DFT results

- Ta2CO in P3m1: MACE-MPA-0 (machine-learned potential) volume 13.4 Å^3/atom
- ordered In0.375Ga0.625P in P3m1: r2SCAN volume 22.3 Å^3/atom
- Au4SnIn in Cmmm: SOGGA volume 18.7 Å^3/atom
- Ti5WC3 in P3m1: HSE06 volume 12.8 Å^3/atom
- KMgCuS2 in P2/c: HISS volume 24.2 Å^3/atom
- ordered In0.2Al0.8P0.2As0.8 in Cm: PET-OMAD-S (machine-learned potential) volume 23.3 Å^3/atom
- CaZr2Ni2 in I4/mmm: r²SCAN-L volume 20.5 Å^3/atom
- Mg5Zn in P-62m: LAK volume 20.7 Å^3/atom
- LiGaSeS in I2_12_12_1, -1.5% biaxial strain in the (001) plane: HSE06 volume 21.4 Å^3/atom
- ordered Sr0.5Ca0.5Te in P4/mmm: r²SCAN-L volume 34.8 Å^3/atom
- Cd2HgSnS4 in Pmm2: PET-OMat-S (machine-learned potential) volume 28.3 Å^3/atom
- silicon (Si) in Pbam: Tersoff (force field) volume 21.0 Å^3/atom [experiment: Si (Fd-3m): volume = 20.02 Å³/atom (298 K, diffraction)]